| Formula | Symmetry | Case | expt. | Theory | Remark | Electron affinity [eV] |
|---|---|---|---|---|---|---|
| GeSiO4 | P-421m | (100) surface, 8.6 Å film | - | PBE+D3 | - | 5.3 |
| ordered In0.5Ga0.5Se | R3m | 2D sheet, 4 layers thick | - | PBE+D3 | doubtful | 5.0 |
| LuTaO4 | P2/c | (001) surface, 10.5 Å film | - | DFT (PBE) | - | 3.0 |
| Mg2ZnO3 | Immm | (010) surface, 6.4 Å film | - | PBE0@PBE | - | 2.1 |
| Al2 N1 P1 (11-20) | R3m | 10.3-Å-thick slab | - | PBE+D3 | - | 4.1 |
| thortveitite (Sc2Si2O7) | C2/m | (110) surface, 10.2 Å film | - | DFT (PBEsol) | - | 3.0 |
| Ge1 H1 | - | neutral Ge vacancy defect in a sheet, supercell of 36 atoms | - | optB86b-vdW | - | 4.7 |
| beta-Ge3N4 (0001) | - | 4.6-Å-thick slab | - | DFT (PBEsol) | - | 5.7 |
| Ga1 Sb1 | - | (11-20)-oriented slab, thickness ≈ 8 Å | - | PBE+D4 | - | 3.7 |
| O6 Sr2 Ti1 Zr1 (100) | I4/m | 5.7-Å-thick slab | - | DFT (PBE) | - | 1.8 |
| α-PbO2-type SnO2 (001) | - | 10.5-Å-thick slab | SnO2 (P42/mnm): electron affinity = 4.8 eV | DFT (r2SCAN) | - | 6.4 |
| B1 N1 (110) | F-43m | 5.1-Å-thick slab | B1 N1 (cubic, F-43m): electron affinity = -0.3 eV | DFT-LDA | - | 4.4 |
| Ga1 S1 Sb1 Se2 | - | 2D sheet | - | HSE06@PBE | doubtful | 4.6 |
| ilmenite NaSbO3 | R-3 | (11-20) surface, 10.7 Å film | - | hybrid DFT (HSE06) | - | 4.4 |
| Bi1 I1 Se1 (010) | Pnma | 4.2-Å-thick slab | Bi1 I1 Se1 (Pnma): electron affinity = 4.1 eV (film, UPS ionisation energy minus the measured optical gap) | HSEsol | - | 3.9 |
| Cs2O6BrCl | Cm | (010) surface, 9.6 Å film | - | PBE+D4 | - | 2.3 |
| rutile-type SiO2 (100) | - | 18.9-Å-thick slab | SiO2 (amorphous): electron affinity = 0.9 eV (298 K) | LAK | - | 3.5 |
| Bi1 Sb1 Se1 Te2 | R3m | 2D sheet, 3 layers thick | - | DFT (r2SCAN) | doubtful | 4.3 |
| rutile TiO2 (100) | P42/mnm | 4.6-Å-thick slab | TiO2 (rutile, P42/mnm): electron affinity = 4 eV (single crystal, derived from Au barrier height, assuming effective mass 9 m0, Au Schottky barrier) | HSEsol | - | 4.3 |
| Pt1 Se4 Sn1 | P2/m | 2D sheet, 2 layers thick | - | DFT-LDA | - | 4.9 |
| LiLaTiO4 | P4/nmm | (100) surface, 9.4 Å film | - | PBEsol+U | - | 2.2 |
| Hf2 K1 La1 O6 (100) | I-42m | 11.4-Å-thick slab | - | DFT (PBEsol) | - | 2.2 |
| S2 Sc1 Tl1 (11-20) | P63/mmc | 9.3-Å-thick slab | - | DFT (PBEsol) | - | 3.1 |
| Pb1 Sn1 Te2 (010) | C2/m | 4.6-Å-thick slab | - | DFT (PBE) | - | 3.7 |
| As1 Cd2 P1 Se6 | R3 | 2D sheet, 4 layers thick | - | rVV10 | doubtful | 5.2 |
| ordered Mg0.8Cd0.2Se (11-20) | R3m | 8.5-Å-thick slab | - | DFT (PBE) | - | 3.8 |
| N2 O1 Ti2 (010) | Cmc21 | 12.1-Å-thick slab | - | DFT (PBE) | - | 2.8 |
| ordered In0.5Ga0.5S | R3m | 2D sheet, 3 layers thick | - | rev-vdW-DF2 | doubtful | 5.5 |
| wurtzite GaN (10-10) | - | 5.5-Å-thick slab | electron affinity = 4.06 eV ((10-10) face, scanning tunnelling spectroscopy in vacuum) | DFT (PBEsol) | - | 3.9 |
| Cl1 Na1 | - | (001)-oriented slab, thickness ~14 Å, Ag replacing the outermost Na atoms | - | DFT (PBE) | - | 4.0 |
| HgCdSe2 | P3m1 | (11-20) surface, 8.8 Å film | - | HSEsol | - | 4.5 |
| Al1 B1 P2 (11-20) | P3m1 | 3.5-Å-thick slab | - | DFT (PBE) | - | 4.4 |